Simulation summary

When monoclinic K2Ba4Hf4RuOsO18 [P2/m, #10] is calculated with r2SCAN meta-GGA, the largest atomic magnetic moment is 1.54 μ_B, the magnetization is 0.00 T and the energy gain of the FM state over the most stable alternative spin configuration is -55 meV per magnetic atom.
When triclinic Y2Co2Se5 [P-1, #2] is calculated with r²SCAN+rVV10, the largest atomic magnetic moment is 1.90 μ_B, the magnetization is 0.00 T and the absolute DOS spin polarization at EF is 0.00 %.
When the (100) face of cubic ordered Mg0.5Zn0.5Mn [F-43m, #216] is calculated with r2SCAN meta-GGA, the γ_surf is 1.4 J m-2.
When orthorhombic Rh2GaAs [Pmn21, #31] is calculated with r2SCAN meta-GGA, the shear modulus of elasticity is 65 GPa and the tensile modulus is 173 GPa.
When trigonal MgSc2TaS6 [P-31m, #162] is calculated with r²SCAN+rVV10 (remark: the magnetic order is undecided), the largest atomic magnetic moment is 0.44 μ_B, the magnetization is 0.05 T, the absolute DOS spin polarization at EF is 82 % and the energy gain of the FM state over the most stable alternative spin configuration is 2 meV per magnetic atom.
We ran r2SCAN meta-GGA on RuO2 [I41/amd] and found that its mean atomic volume is 12 A^3/atom. In the lab, RuO2 (P42/mnm) shows a volume of 10.46 Å³/atom (diffraction).
We ran the RPA on a reaction (on r²SCAN's orbitals) on B-tantalum(V) oxide (reaction: anode_Li) and found that its RPA-calculated mean Li half-cell voltage on discharge to 0.05 V is 0.97 V.
We ran optB86b-vdW on 1T-titanium(IV) telluride and found that its total magnetic moment per atom is 0.0 μB/atom.
We ran r2SCAN meta-GGA on rhombohedral TaCo3 [R-3m, #166] and found that its total magnetic moment per atom is 0.5 μB/atom.
We ran r²SCAN+rVV10 on orthorhombic NiRh4Bi5 [Cmcm, #63] and found that its mean atomic volume is 21 A^3/atom.
When orthorhombic HfGe3 [Cmcm, #63] is calculated with r2SCAN meta-GGA, the crystallographic density Dx is 9.13 g/cm^3, the formation energy ΔEcp relative to the most competing phases is 108 meV/atom, the cohesion energy is 4.75 eV atom⁻¹ and the total density of states (TDOS) at EF is 0.25 per eV per atom.
When YFeRhGe2 [P4/nmm] (double counting: fixed, bands: pbesol, kelvin: 600) is calculated with PBEsol+DMFT at 600 K with a fixed double counting, paramagnetic, the charge gap of the paramagnetic DMFT solution is 0.0 eV, the correlation-induced mass enhancement calculated with DMFT is 3.10, the Sommerfeld parameter γ per f.u. in dynamical mean-field theory (DMFT) is 29.9 mJ/(mol K²), the largest screened local moment along one axis from paramagnetic DMFT is 1.60 μ_B and the largest single-axis instantaneous local moment from dynamical mean-field theory is 2.28 μ_B.
We ran r²SCAN+rVV10 on monoclinic HfSn2O6 [P21/c, #14] and found that its calculated direct band gap is 2.72 eV.
We ran r2SCAN meta-GGA on tetragonal CrNi2Ga2 [P4/nmm, #129] and found that its total magnetic moment per atom is 0.0 μB/atom.
When orthorhombic Zr3FeB4 [Pmmm, #47] (treated as non-magnetic) is calculated with r2SCAN meta-GGA, the incompressibility is 211 GPa.
When monoclinic AuIrO4 [C2/c, #15] is calculated with r2SCAN meta-GGA, the total magnetic moment per atom is 0.0 μB/atom.
When the (210) surface of AsTeBr [F-43m] is calculated with r²SCAN+rVV10, the γ_surf is 0.2 J m-2.
When monoclinic Ag2GaAlO4 [Pc, #7] is calculated with r2SCAN meta-GGA, the total magnetic moment per atom is 0.0 μB/atom.
When Na2Ti7V2TcO22 [R-3] is calculated with r²SCAN+U, the incompressibility is 143 GPa.
When monoclinic Pb2ZrO5 [P21/c, #14] is calculated with r²SCAN+rVV10, the total magnetic moment per atom is 0.0 μB/atom.
We ran r2SCAN meta-GGA on CrCoIrPdPtZn3 [P4mm] and found that its heat of formation is -0.3 eV atom⁻¹.
When monoclinic GaRuO3 [P2/c, #13] is calculated with r2SCAN meta-GGA, the mean atomic volume is 10 A^3/atom.
When tetragonal SrYCuFeO5 [P4/nmm, #129] is calculated with r²SCAN+U, the heat of formation is -2.5 eV atom⁻¹.
We ran r2SCAN meta-GGA on tetragonal CdGa6GeAs8 [P-42m, #111] and found that its mean atomic volume is 23 A^3/atom.
We ran r²SCAN+U on Fe3SiO6F [P1] and found that its mean atomic volume is 11 A^3/atom.
When orthorhombic Sr5VSb4 [Cmc21, #36] is calculated with r2SCAN meta-GGA (remark: the magnetic order is undecided), the largest atomic magnetic moment is 2.43 μ_B, the magnetization is 0.09 T, the absolute DOS spin polarization at EF is 100 % and the energy gain of the FM state over the most stable alternative spin configuration is 3 meV per magnetic atom.
When BaCrRuH6 [P43] is calculated with r2SCAN meta-GGA, the calculated VBM–CBM gap is 0.6 eV.
When CuPt-ordered InSb0.5As0.5 is calculated with r²SCAN+rVV10, the shear modulus of elasticity is 24 GPa and the tensile modulus is 63 GPa.
We ran r²SCAN+rVV10 on monoclinic Co3Ag3Sb4 [Pm, #6] and found that its crystallographic density Dx is 9.17 g/cm^3, its formation energy ΔEcp relative to the most competing phases is 72 meV/atom, its cohesion energy is 3.58 eV atom⁻¹ and its total density of states (TDOS) at EF is 0.43 per eV per atom.
When monoclinic ordered GeSe0.5S0.5 [P21/m, #11] is calculated with HSE06 hybrid DFT, the calculated VBM–CBM gap is 0.8 eV. Experiment gives GeSe0.5S0.5 (alloy, Pnma) a band gap of 1.38 eV (polarised absorption and photoreflectance).
When hexagonal MgV2Se3 [P-6m2, #187] is calculated with r²SCAN+rVV10, the calculated VBM–CBM gap is 1.5 eV.
When brucite-type manganous hydroxide is calculated with r²SCAN+U, the largest atomic magnetic moment is 4.30 μ_B, the magnetization is 0.00 T and the energy gain of the FM state over the most stable alternative spin configuration is -2 meV per magnetic atom. In experiments on it, the ordered moment is 4.9 μB (trigonal, for Mn, 4.2 K).